Computed values

According to HSE06@PBE, a two-dimensional crystal of Ga6TeSe3S2 in Cm (3 ML) has a calculated smallest direct gap of 1.856 eV.
At the PBE0@PBE level, a two-dimensional crystal of beta-GaSe (4 ML) shows a calculated smallest direct gap of 2.539 eV. In the lab, bulk GaSe (P63/mmc) shows a smallest direct gap of 1.97 eV (powder, diffuse reflectance).
At the HSEsol level, a SnSi3(11-20) slab in P3m1 (film thickness: 10.0 Å, termination: H) shows a calculated smallest direct gap of 2.114 eV.
At the DFT (PBE) level, the (11-20) surface of Hg2Zn2Se2TeS in R3m (6.4 Å film) shows a calculated smallest direct gap of 1.140 eV.
At the HSE06@PBE level, a (110) film of LiI (about 11 Å thick) shows a calculated smallest direct gap of 4.470 eV.
According to HSE06@PBE, an α-PbO2-type GeO2(100) slab (slab thickness = 8.8 Å) has a calculated smallest direct gap of 3.414 eV. Experimentally, bulk GeO2 (rutile, P42/mnm) has a band gap of 4.68 eV (10 K, optical absorption).
At the DFT (PBE) level, the (0001) surface of layered hexagonal AlN in P63/mmc (6.3 Å film) shows a calculated smallest direct gap of 3.793 eV. Experimentally, AlN (F-43m) has a smallest direct gap of 5.93 eV (film, spectroscopic ellipsometry).
At the DFT-LDA level, an Al5PAs4(100) slab in Imm2 (slab thickness = 8.0 Å) shows a calculated smallest direct gap of 1.166 eV.
At the DFT (r2SCAN) level, a (11-20) slab of SrCd2Sb2 (about 9 Å thick, with arsenic in place of the outermost antimony) shows a calculated smallest direct gap of 0.856 eV.
According to HSE06+D3(BJ), an In3Al2As4Sb(010) slab in Cm (slab thickness = 8.5 Å) has a calculated smallest direct gap of 1.876 eV.
At the DFT (r2SCAN) level, the (111) face of cuprite (Cu2O) (slab thickness = 4.9 Å) shows a calculated smallest direct gap of 0.969 eV. In the lab, bulk Cu2O (Pn-3m) shows a band gap of 2.1 eV (298 K).
According to DFT (PBEsol), quartz (SiO2) in P3121 has a calculated smallest direct gap of 6.013 eV. Measurements on SiO2 (P42/mnm) find an optical gap of 8.75 eV (single crystal, 290 K, optical absorption threshold).
According to optB88-vdW, an Al2AsSb(11-20) slab in R3m (slab thickness = 6.3 Å) (remark: doubtful: the gap is so narrow that the bands may be crossed or inverted) has a calculated smallest direct gap of 0.161 eV.
At the DFT (r2SCAN) level, Mg2CdO3 in P-3m1 shows a calculated smallest direct gap of 2.877 eV.
According to hybrid DFT (HSE06), a diamond-cubic Ge(001) slab in Fd-3m (film thickness: 14.4 Å, termination: H) has a calculated smallest direct gap of 1.378 eV.
At the DFT-LDA level, Sn2GeSSe5 in Cm shows a calculated smallest direct gap of 0.424 eV.
At the HSE06@PBE level, a CdBiS2Cl(001) slab in Pnma (slab thickness = 12.5 Å) shows a calculated smallest direct gap of 1.898 eV.
According to DFT (r2SCAN), WSeTe in P63mc has a calculated smallest direct gap of 1.427 eV.
At the HSE06@PBE level, a Tl2SnCl6(111) slab in Fm-3m (slab thickness = 11.9 Å) shows a calculated smallest direct gap of 3.917 eV.
At the DFT-LDA level, a chalcopyrite-type ZnGeP2(110) slab (slab thickness = 5.8 Å) shows a calculated smallest direct gap of 0.301 eV. In experiments on bulk ZnGeP2 (chalcopyrite, I-42d), the smallest direct gap is 2.37 eV (298 K).
According to DFT (PBE), a BaS2(010) slab in C2/c (slab thickness = 9.6 Å) has a calculated smallest direct gap of 1.721 eV.
According to hybrid DFT (HSE06), a beta-Sb2O3(001) slab (slab thickness = 10.8 Å) has a calculated smallest direct gap of 3.062 eV. In experiments on Sb2O3 (Pccn), the optical gap is 3.32 eV (taking the transition as direct, at an unstated temperature, by diffuse reflectance, on a powder).
According to PBE+D3, Cd2Zn2Se3Te in Cm has a calculated smallest direct gap of 0.384 eV.
At the PBEsol+D3(BJ) level, a two-dimensional crystal of GaS in R-3m (3 ML) shows a calculated smallest direct gap of 1.685 eV. Experimentally, GaS (3-layer polytype, R-3m) has a band gap of 2.55 eV (film, room-temperature photoluminescence).
According to HSEsol, InSb3Se3Te3 in Cm has a calculated smallest direct gap of 0.642 eV.
According to DFT-LDA, a 4H-SiC(10-10) slab (film thickness: 5.3 Å, termination: H) has a calculated smallest direct gap of 3.195 eV. As measured, bulk SiC (cubic, F-43m) has a smallest direct gap of 6.0 eV (300 K).
According to vdW-DF-C09, a two-dimensional crystal of romarchite (SnO) (4 ML) has a calculated smallest direct gap of 1.714 eV. Experiment gives bulk SnO (P4/nmm) a smallest direct gap of 2.5 eV.
According to B3LYP, a two-dimensional crystal of ZnSn3O4 in I4mm (2 ML) has a calculated smallest direct gap of 3.314 eV.
At the DFT (PBE) level, the (0001) surface of rhombohedral YOF in R-3m (18.8 Å film) shows a calculated smallest direct gap of 4.645 eV. Experiment gives bulk YOF (R-3m) a band gap of 7.2 eV (powder).
According to DFT (PBEsol), a Ti2PtNiGe2(11-20) slab in R3m (slab thickness = 8.1 Å) (remark: doubtful: the gap is so narrow that the bands may be crossed or inverted) has a calculated smallest direct gap of 0.094 eV.
According to r²SCAN+rVV10, a sheet of ZrTiN2I2 in Pmm2 (2 layers) has a calculated smallest direct gap of 0.653 eV.
According to DFT (PBE), the (11-20) surface of CuInSSe in R3m (4.0 Å film) has a calculated smallest direct gap of 1.403 eV. Experimentally, bulk CuInSSe (alloy, I-42d) has a band gap of 1.2 eV.